HfTiSe4 [No. 12], two-dimensional (2D) nanosheet, layer number N = 1; PBEsol (remark: doubtful); density of states within about 0.2 eV of the Fermi level: 0.176 states/eV per atom
Nb2WMo2(110) surface [No. 12], slab thickness = 8.5 Å; PBE; surface energy: 2.8 J/m2
Ga4Sb3As [No. 215]; LDA; density: 5.668 g/cm³; mean distance to the nearest neighbour: 2.531 Å; lattice constant a: 5.950 Å; mean distance from Sb to its 4 nearest neighbours: 2.609 Å; mean distance from As to its 4 nearest neighbours: 2.483 Å
Ga2AlP2As(010) surface [No. 8], slab thickness = 5.9 Å; PBEsol; electron affinity: 5.1 eV
Ga2SeS, point defect V_Se⁰ in a sheet, relative to the pure elements, supercell of 36 atoms; r2SCAN; formation energy: 2.8 eV
In6P3SbAs2(10-10) surface [No. 157], slab thickness = 12.8 Å; PBE+D3(BJ); electron affinity: 3.8 eV
ZrTiO4 (zirconium titanate) [No. 18]; WC; calculated band gap: 2.7 eV [measured: ZrTiO4 (alloy, Pbcn): band gap 3.65 eV (diffuse reflectance at room temperature)]
CaMoO4 (calcium molybdenum oxide) [No. 88], (001) slab, slab thickness = 11.1 Å; r2SCAN; surface energy: 0.6 J/m2
Bi2Sb2SeTe5, two-dimensional (2D) nanosheet; PBE; ionization potential: 5.1 eV
FeB-type titanium monosilicide(001) surface [No. 62], slab thickness = 7.4 Å; PBEsol; surface energy: 2.7 J/m2
MgSnN2 (magnesium tin nitride) [No. 156]; PET-OMat-S+D3(BJ) (machine-learned potential); volume: 14 Å³/atom
InTl2GaSe4 [No. 10]; MACE-MPA-0 (machine-learned potential); volume: 27 Å³/atom
ScTiC2 [No. 166], point defect Hf_Sc, x_Hf = 14.3%; WC; density of states within about 0.4 eV of the Fermi level: 0.381 states/eV per atom
SnGeSi(010) surface [No. 8], 8.4 Å film with H-terminated surfaces; PBE; ionization potential: 4.7 eV
rocksalt magnesia(001) surface, slab thickness = 16.8 Å; r2SCAN; electron affinity: 1.1 eV [measured: MgO (Fm-3m): electron affinity 1.2 eV]
MnB (manganese monoboride), (001) thin film, ≈8 Å thick, Mn → Co substitution at the outermost Mn sites; LDA; work function: 5.3 eV
Ru2PAs(010) surface [No. 26], slab thickness = 19.4 Å; PBEsol (remark: doubtful: it includes the strain energy of another functional's geometry); surface energy: 2.2 J/m2
Ti2SiGeN4O2 [No. 1]; PBE; energy of mixing from TiGeN2O and TiSiN2O in the Cc structure: 2.652 meV/atom
Li3Cl2I(100) surface [No. 139], slab thickness = 3.9 Å; HSE06; calculated band gap: 4.4 eV
TiGeSi [No. 43]; RPBE; density of states within about 0.2 eV of the Fermi level: 0.360 states/eV per atom
diamond cubic Si [Fd-3m]; PBE; bulk modulus: 89 GPa [measured: bulk modulus 97.8 GPa]
Ir2AlSi2 [P-3m1], (10-10) surface, 3.6 Å film; PBE; calculated band gap: 0.0 eV
Th2Zn [No. 140], point defect Cd_Zn, x_Cd = 25%; r²SCAN+D3(BJ)-ATM; density of states within about 0.4 eV of the Fermi level: 1.025 states/eV per atom
Ga3Al2As5 [Cm], Si substituting for Ga (site 1 of 3), 1 in 9; MS2 (remark: doubtful: it includes the strain energy of another functional's geometry); substitution energy: 1.5 eV
CeCuSb2 [No. 129]; PBEsol; formation energy: -0.7 eV/atom
MgZnSe2 [No. 160]; PBEsol+D3(BJ); electron effective mass: 0.13 m_e
SnSi2 [No. 156], point defect V_Sn⁰ (site 2 of 4), 36 atoms/cell; PBEsol; density of states within about 0.4 eV of the Fermi level: 0.226 states/eV per atom
LaAgO2 [No. 166], point defect Hf_La, site fraction 1/7; optB88-vdW (remark: doubtful: it includes the strain energy of another functional's geometry); substitution energy: 0.7 eV
Hg4ZnTe5 [R3m], (11-20) surface, 9.1 Å film; LDA (remark: doubtful: it includes the strain energy of another functional's geometry); surface energy: 0.3 J/m2
Al2SeS [No. 160], two-dimensional (2D) nanosheet, layer number N = 1; LDA; electron affinity: 4.1 eV
Zn2SSe [P3m1], (11-20) surface, 5.9 Å film; PBE; electron affinity: 3.6 eV
In2GaAlAs4(010) surface [No. 8], slab thickness = 10.5 Å; LAK; ionization potential: 5.3 eV